Simulation summary

Formula  Space group  Case  Theory  Remark  Maximum zone-center phonon frequency (no LO-TO splitting) [1/cm]  experiment
Mg₂STe  P3m1, No. 156  under biaxial strain of +2% in the (112̄0) plane, other dimensions fixed  PBEsol  without LO-TO splitting  325  -
CaPbZr2O6  Amm2  -  PBEsol  without LO-TO splitting  755  -
L12 Pd₃Sn  -  -  PBEsol  without LO-TO splitting  206  -
CdHfO₂Se  P4/mmm, No. 123  -  PET-OMat-S (machine-learned potential)  without LO-TO splitting  532  -
InBNAs  R3m, No. 160  -  PBEsol  without LO-TO splitting  944  -
wurtzite AlN  P63mc  +1.6% uniaxial strain along [0001]  PBE  without LO-TO splitting  693  AlN (F-43m): highest zone-centre phonon 646 cm⁻¹ (film, infrared spectroscopic ellipsometry)
MgCdS₂  P3m1, No. 156  in the unit cell of MgCdSe₂  PBEsol  without LO-TO splitting  332  -
CdHg₃SeTe₃  P4/mmm, No. 123  -  PET-OMat-S (machine-learned potential)  without LO-TO splitting  120  -
Bi₂Te₃  -  ultrathin sheet  PBE  without LO-TO splitting  141  -
TiTaW₂Co₁₂  Amm2, No. 38  -  PET-OMat-S (machine-learned potential)  without LO-TO splitting  274  -
ScMg₂TaO₆  Fm3̄m, No. 225  -  PBE  without LO-TO splitting  919  -
MgZnO2  R-3m  +1.5% biaxial strain in the (0001) plane  rigid-ion Morse (force field)  without LO-TO splitting  691  -
B2 RuSi  -  +2% isotropic strain within the (001) plane  optB88-vdW  without LO-TO splitting  169  -
InSbSeTe2  -  sheet  PBE+D3(BJ)  without LO-TO splitting  186  -
Sn3Si2C  I-4m2  -  SevenNet-l3i5 (machine-learned potential)  without LO-TO splitting  427  -
GaAlO3  R3c  -3% uniaxial strain along [0001], other dimensions held  SevenNet-l3i5 (machine-learned potential)  without LO-TO splitting  713  -
HfPtS4  P2/m  -3.6% biaxial strain in the (100) plane  PBE+D3(BJ)  without LO-TO splitting  360  -
In₂MoO₆  P3̄1m, No. 162  -  PET-OMat-S (machine-learned potential)  without LO-TO splitting  734  -
Tl₂Te₅  I4/m, No. 87  -  PET-OMat-S (machine-learned potential)  without LO-TO splitting  143  -
ZnAl₂SnO₆  P3̄m1, No. 164  -2% isotropic strain within the (0001) plane  PBE+D3(BJ)  without LO-TO splitting  899  -
TaW  Cmmm, No. 65  -2.4% isotropic strain within the (100) plane  PBEsol  without LO-TO splitting  211  -
SnAl2SiO6  R3  -  MACE-MPA-0 (machine-learned potential)  without LO-TO splitting  758  -
zinc-blende GaP  -  -  PBE  without LO-TO splitting  343  highest zone-centre phonon 367 cm⁻¹ (zinc blende, Raman spectroscopy)
SiGeO₄  Cmmm, No. 65  -  rigid-ion Morse (force field)  without LO-TO splitting  1003  -
Cd₄S₃Te  P3m1, No. 156  -  Stillinger-Weber (force field)  without LO-TO splitting  368  -
MgZnF₄  Cmmm, No. 65  -  PET-MAD-S 1.6 (machine-learned potential)  without LO-TO splitting  522  -
CuO  Fm3̄m, No. 225  at a pressure of 8 GPa  PET-MAD-S 1.6 (machine-learned potential)  without LO-TO splitting  409  CuO (monoclinic (tenorite), C2/c) at ambient pressure: highest zone-centre phonon 625 cm⁻¹ (powder, 300 K, Raman spectroscopy)
InGaSSe  P3m1, No. 156  under biaxial strain of +3.6% in the (0001) plane, other dimensions fixed  PBE+D3(BJ)  without LO-TO splitting  278  -
CuHfN₂  P3m1, No. 156  -  PET-MAD-S 1.6 (machine-learned potential)  without LO-TO splitting  706  -
Mg2CdZnO4  P3m1  +3.6% biaxial strain in the (11-20) plane  PBE  without LO-TO splitting  567  -
PtSeTe  P3m1, No. 156  at a pressure of 1 GPa  r2SCAN+rVV10  without LO-TO splitting  195  -
Na₂SnWO₆  R3̄, No. 148  -  PET-OMat-S (machine-learned potential)  without LO-TO splitting  868  -